Computed values

Calculations on a (100) thin film of iridium dioxide (IrO2) (about 11 Å thick) with r2SCAN+SOC yield a N(E) within ~0.2 eV of E_F of 0.633 states/eV per atom.

Calculations on a neutral Ge vacancy (V_Ge) (site 1 of 2) in monoclinic SnGe2N4 (P2_1/m, no. 11) (28-atom cell) with PBEsol yield a net μ_spin per cell of 4 μB and a maximum local spin moment of 0.589 μB.

Calculations on neutral antisite Nb on the Ta sublattice (Nb_Ta) (site 1 of 2) in orthorhombic Ta3NbC4 (Cmmm, no. 65) (32-atom cell) with r2SCAN+SOC yield a N(E) within ~0.4 eV of E_F of 0.316 states/eV per atom.

With rVV10, we obtain for Cl at the S position (Cl_S) (site 3 of 3) in monoclinic Mo4S3Te5 (Cm, no. 8) (1 in 6) (remark: doubtful) a net μ_spin per cell of 0.244 μB and a maximum local spin moment of 0.057 μB.

With rev-vdW-DF2, we obtain for a (100) slab of monoclinic niobium diphosphide (NbP2) (C2/m, no. 12) (7.7 Å film) a WF of 4.04 eV.

Experiment gives undoped BaZrO3 (Pm-3m) a band gap of 5.1 eV (powder, UV-vis diffuse reflectance). Calculations on Rb substituting for Ba in cubic BaZrO3 (Pm-3m) (1 in 8) with RPBE yield a calculated maximum bandgap in the neighbourhood of the Fermi energy of 3.260 eV and a calculated energy gap between occupied and unoccupied states of 0.000 eV.

With PBEsol, we obtain for a neutral Hg vacancy (V_Hg) (site 2 of 2) in tetragonal Hg5In2Te8 (I-4m2, no. 119) (30-atom cell) an average outward breathing displacement of the defect's nearest neighbours of -0.536 Å and a maximum host-atom displacement Δr_max of 1.158 Å.

With r2SCAN, we obtain for N at the C position (N_C) in Nb2CP MAX phase (1 in 8) a ΔE_sub of -0.49 eV.

Calculations on a freestanding sheet of HfSTe with WC (remark: doubtful) yield a WF of 4.77 eV.

With TPSS, we obtain for the (100) surface of Pb2SSe (P4/nmm) (8.6 Å film) (remark: doubtful: it includes the strain energy of another functional's geometry) a specific surface energy of 0.26 J/m².

With PBE, we obtain for neutral antisite Mn on the Ti sublattice (Mn_Ti) in LiNbO3-type manganese(II) titanate (40-atom cell) an average outward breathing displacement of the defect's nearest neighbours of -0.037 Å and a maximum host-atom displacement Δr_max of 0.056 Å.

Calculations on a (001) slab of orthorhombic WMo2 (Cmcm, no. 63) (11.1 Å film) with LDA yield a N(E) within ~0.2 eV of E_F of 0.749 states/eV per atom.